DFT results

Calculations on ScSbTe3 (Pnma) with HSE06 yield a computed bandgap of 1.15 eV.
With HSE06, we obtain for ullmannite-type BiIrS a computed bandgap of 1.43 eV.
With r2SCAN+rVV10, we obtain for NaBiCl4 (P21212) a computed bandgap of 3.85 eV.
Calculations on tetragonal LaZnSiH (P4/nmm, no. 129) with HSE06 yield a computed bandgap of 0.00 eV.
Calculations on tetragonal Ba2HfO4 (I4/mmm, no. 139) with HSE06 yield a computed bandgap of 4.86 eV.
With LDA, we obtain for rhombohedral lanthanum tristannide (R-3m, no. 166) a computed bandgap of 0.00 eV. Experiment gives LaSn3 (Pm-3m) a band gap of 0 eV (a metal, no gap).
Calculations on half-Heusler ZrIrAs (F-43m, no. 216) with TASK yield a computed bandgap of 0.90 eV.
Calculations on L12 Ni3Sn with PBEsol yield a computed bandgap of 0.00 eV. Experiment gives Ni3Sn (P63/mmc) a band gap of 0 eV (a metal, no gap).
Calculations on triclinic CaBi2O4 (P-1, no. 2) with HSE06 yield a computed bandgap of 3.93 eV.
With HSE06, we obtain for hexagonal CsSnSb (P6_3mc, no. 186) a computed bandgap of 0.61 eV.
Calculations on triclinic ordered Sr0.5Ca0.5Ta2Si4O14 (P1, no. 1) with r2SCAN yield a computed bandgap of 4.38 eV.
Calculations on monoclinic Na3Sm4BiRh5Ta3O24 (P2_1/m, no. 11) with r2SCAN (remark: 4f levels left out) yield a computed bandgap of 0.88 eV.
Calculations on TaPtAl (Cmcm) with HSE06 yield a computed bandgap of 0.00 eV.
Calculations on monoclinic ordered Ga0.75Al0.25N (Cm, no. 8) with an optimally tuned hybrid with spin-orbit coupling yield a computed bandgap of 4.25 eV. When Ga0.75Al0.25N (alloy, amorphous) is measured, the optical gap is 4.1 eV (film, from transmission cutoff near 300 nm, UV-visible transmission).
With r2SCAN, we obtain for tetragonal ScZr4N4 (I4/m, no. 87) a computed bandgap of 0.00 eV.
Calculations on monoclinic Ba2LaAg5Se6 (C2/m, no. 12) with HSE06 yield a computed bandgap of 1.96 eV.